rhombohedral magnesium mercury telluride (Mg<sub>3</sub>Hg<sub>2</sub>Te<sub>5</sub>) (R3m, no. 160), at a pressure of 4 GPa by PET-MAD-S 1.6 (machine-learned potential) => volume 31.5 Å³ per atom
cubic sodium tantalum oxide (Pm-3m, no. 221) by HSE06 => calculated smallest direct gap 4.560 eV [experiment: NaTaO3 (orthorhombic perovskite, Pnma): band gap 4.0 eV]
RbLi₂BiBr₅Cl (P1, No. 1) by PBEsol => formation energy -1.45 eV per atom
orthorhombic BaLi<sub>3</sub> intermetallic (Pmmm, no. 47) by r2SCAN (remark: without LO-TO splitting) => highest zone-center phonon frequency 294 cm⁻¹
tetragonal copper chromium sulfide (Cu<sub>2</sub>CrS<sub>4</sub>) (P-42m, no. 111) by rVV10 => formation energy -0.48 eV per atom
magnesium metasilicate post-perovskite by r2SCAN => lowest optical phonon at the zone centre (negative if imaginary) 206.8 cm⁻¹
tetragonal NbGeAs (I4mm, no. 107) by HSE06 (remark: without LO-TO splitting) => highest zone-center phonon frequency 234 cm⁻¹
tetragonal CoNi<sub>2</sub>AgAl<sub>4</sub> intermetallic (P4/mmm, no. 123) by rev-vdW-DF2 => density of states within about 0.2 eV of the Fermi level 0.528 states/eV per atom
TiP-type HfP (P63/mmc) by MS-B86bl => calculated band gap 0.00 eV
orthorhombic Ru<sub>3</sub>Cu intermetallic (Pmmm, no. 47) by PET-OMAD-S (machine-learned potential) => lowest optical phonon at the zone centre (negative if imaginary) 136.3 cm⁻¹
ZrGe2C3 (Imm2) by r2SCAN => hole mass (harmonic mean over directions) 0.659 m_e
orthorhombic cadmium zinc telluride (Cd<sub>3</sub>ZnTe<sub>4</sub>) (Amm2, no. 38) by LDA => formation energy -0.37 eV per atom
cubic manganese cobalt germanide (Mn<sub>2</sub>CoGe) (F-43m, no. 216), +1.5% [001] uniaxial strain by PBEsol+SOC (remark: doubtful) => density of states within about 0.2 eV of the Fermi level 1.091 states/eV per atom, largest spin moment on one atom 3.132 μB, largest orbital moment on one atom, in size 0.054 μB
Mg2LiGaS4 (I-42m) by PBEsol => volume 21.2 Å³ per atom
tetragonal yttrium scandium indium nitride (Y<sub>3</sub>Sc<sub>2</sub>InN<sub>6</sub>) (P4/mmm, no. 123) by HSE12 => lowest optical phonon at the zone centre (negative if imaginary) 85.07 cm⁻¹
TiPtNiZn (I-4m2) by PBEsol => elastic constant C33 290.3 GPa, elastic constant C44 95.98 GPa, Poisson's ratio (Hill average) 0.349
La3Cu (P4/mmm) by PET-OMat-S (machine-learned potential) => bulk modulus 31 GPa
tetragonal vanadium ruthenium silicide (V<sub>5</sub>RuSi<sub>2</sub>) (P-4m2, no. 115) by optB86b-vdW => formation energy -0.58 eV per atom
orthorhombic lutetium cobalt carbide (LuCoC<sub>2</sub>) (Amm2, no. 38) by PBEsol (remark: doubtful) => mean Fermi velocity 2.510 10⁵ m/s
rhombohedral cesium rubidium rhodium fluoride (Cs<sub>2</sub>RbRhF<sub>6</sub>) (R-3, no. 148) by r2SCAN => birefringence (extraordinary less ordinary index) 0.000
orthorhombic scandium orthoaluminate (Pmc2<sub>1</sub>, no. 26) by LDA => volume 9.8 Å³ per atom [experiment: ScAlO3 (Pnma): volume 9.30 Å³/atom (283 K, diffraction)]
rhombohedral SnAs<sub>2</sub>Se<sub>2</sub>Te<sub>2</sub> (R3m, no. 160) by LDA => calculated band gap 0.00 eV
orthorhombic Sn<sub>2</sub>Cd<sub>3</sub>SSe<sub>4</sub> (Imm2, no. 44) by PBEsol => lowest optical phonon at the zone centre (negative if imaginary) 16.18 cm⁻¹, mean electronic relative permittivity 7.827, long-wavelength refractive index (mean over directions) 2.798
cubic manganese zinc carbide (Mn<sub>3</sub>ZnC) (Pm-3m, no. 221), biaxially strained by +2.4% in the (110) plane by PBEsol => net magnetic moment 1.29 μB per atom [experiment: unstrained Mn3ZnC (cubic perovskite, Pm-3m): saturation moment per atom 0.942 μB (ferromagnetic cubic phase, extrapolated from 231 K)]
orthorhombic MgZnZr<sub>2</sub>Bi<sub>2</sub> intermetallic (Imma, no. 74) by PET-OMAD-S (machine-learned potential) => shear modulus (Hill average) 28.52 GPa, Young's modulus (Hill average) 73.42 GPa, highest zone-centre vibration of the computed cell 260.8 cm⁻¹, energy of mixing from MgZrBi and ZnZrBi in the P4/nmm structure 15.70 meV/atom, Poisson's ratio (Hill average) 0.287, longitudinal speed of sound in a polycrystal 3.407 km/s
tetragonal zinc scandium zirconium nitride (ZnSc<sub>2</sub>ZrN<sub>4</sub>) (I-4, no. 82) by mBJ => calculated smallest direct gap 3.800 eV
monoclinic Fr<sub>6</sub>H<sub>2</sub>BrCl<sub>3</sub> (Cm, no. 8) by PBE0+SOC => volume 43.6 Å³ per atom
FeSi (Pm-3m), +2% biaxial strain in the (110) plane by HSE12s (remark: doubtful: the average over energy may be far from the value at the Fermi level itself, and can even change the other way) => density of states within about 0.2 eV of the Fermi level 0.052 states/eV per atom
orthorhombic PbSi<sub>3</sub>CGe<sub>3</sub> (Amm2, no. 38), biaxially strained by +2.25% in the (010) plane by r2SCAN => longest distance from Si to its first shell of neighbours 2.180 Å, strain normal to the (010) plane -1.665 %
tetragonal rubidium iridium arsenide (RbIr<sub>2</sub>As<sub>2</sub>) (I4/mmm, no. 139) by PBEsol => density of states within about 0.2 eV of the Fermi level 0.285 states/eV per atom
hexagonal trichloroborane (P6<sub>3</sub>/m, no. 176), at a pressure of 2 GPa by HSE06+D3 => lattice constant a 5.851 Å, lattice constant c 6.196 Å, density 2.118 g/cm³, mean distance to the nearest neighbour 1.727 Å, shortest distance from B to its first shell of neighbours 1.727 Å, longest distance from B to its first shell of neighbours 1.727 Å [experiment: BCl3 (BCl3 type, P63/m) at ambient pressure: a = 6.08, c = 6.55 Å (108 K); BCl3 (hexagonal, P63) at ambient pressure: density 1.8 g/cm³ (calculated from crystal structure)]
rhombohedral cadmium zinc sulfide (Cd<sub>2</sub>Zn<sub>5</sub>S<sub>7</sub>) (R3m, no. 160) by Stillinger-Weber (force field) => shear modulus (Hill average) 32.83 GPa, Young's modulus (Hill average) 86.84 GPa, elastic constant C11 132.3 GPa, elastic constant C12 57.30 GPa, elastic constant C13 56.17 GPa, elastic constant C33 130.5 GPa